Calculated properties

InGaS2 (space group R3m) by PBEsol+D3(BJ) (remark: doubtful) → electron effective mass m* 0.14 m0
Ga3Al2As5 (space group Imm2) by HSE06@PBE → calculated lowest direct bandgap 1.759 eV [experimental value: Al0.40Ga0.60As (alloy, F-43m): band gap = 1.92 eV (film, 296 K, band-edge photoluminescence peak energy, composition by AES)]
Ge11Sn (space group Cm) by GFN1-xTB (tight binding) → average volume per atom 24.9 Å³/atom
MgSiSe3 (space group Cm), under 1.5 GPa pressure by rVV10 → average volume per atom 24.1 Å³/atom
Tl3ClBr2 (space group P-6m2), +2.4% biaxial strain in (0001), no Poisson relaxation by DFT-PBE (remark: without LO-TO splitting) → maximum zone-center phonon frequency (no LO-TO splitting) 123 cm-1
Cu2CoSiS4 (space group I-42m), at 5 GPa by DFT-PBEsol → average volume per atom 16.1 Å³/atom [experimental value: Cu2CoSiS4 (I-42m) at ambient pressure: volume = 17.87 Å³/atom (diffraction)]
NbWMo2Se8 (space group P3m1), under 8 GPa pressure by DFT (LDA) → average DOS within approximately ±0.4 eV of the Fermi level 0.211 states/eV per atom
Sc4Al3N7 (space group R-3m), R-3m atomic arrangement with 29% mixed pairs by DFT-PBEsol → formation energy per atom -1.72 eV/atom
rutile-type CoF2 by DFT-PBE (remark: not the ground state; doubtful) → electron effective mass m* 5.70 m0
PbMgSSe (space group R3m) by DFT-PBE → hole effective mass (harmonic mean over directions) 1.033 m0, shear modulus (VRH average) 11.33 GPa, polycrystalline Young's modulus (Hill) 30.86 GPa, elastic constant C11 56.14 GPa, elastic constant C12 30.43 GPa
Nb2CN (space group P3m1) by DFT-r2SCAN (remark: doubtful: it includes the strain energy of another functional's geometry) → total energy minus that of the P-3m1 configuration in which 8% of pairs are unlike -14.64 meV atom⁻¹
wurtzite MgTe (space group P6_3mc), -1.5% isotropic strain within the (0001) plane by DFT-PBEsol → lattice parameter a 4.494 Å, c-axis lattice parameter 7.516 Å, density 3.838 g/cm³, average nearest-neighbour interatomic distance 2.770 Å, shortest Mg–X distance (X in the first shell) 2.770 Å, longest Mg bond length in the first coordination shell 2.788 Å [experimental value: unstrained MgTe (wurtzite, P63mc): a = 4.53, c = 7.34 Å, density = 3.85 g/cm³]
Sn2S3Se (space group Pmc21), +2% uniaxial strain along [010], other dimensions held by HSE06@PBE → calculated E_gap 1.32 eV
InBAl2N4 (space group P3m1) by PET-MAD-S 1.6 (machine-learned potential) → average volume per atom 10.6 Å³/atom
HfZr2TaSe8 (space group P2/m) by PBE+D3(BJ) → average DOS within approximately ±0.4 eV of the Fermi level 0.283 states/eV per atom
Al4Te2SeS (space group P3m1) by PBE+D3(BJ) → hole effective mass (harmonic mean over directions) 0.371 m0, shear modulus (VRH average) 17.67 GPa, polycrystalline Young's modulus (Hill) 44.16 GPa, elastic constant C11 83.83 GPa, elastic constant C12 22.81 GPa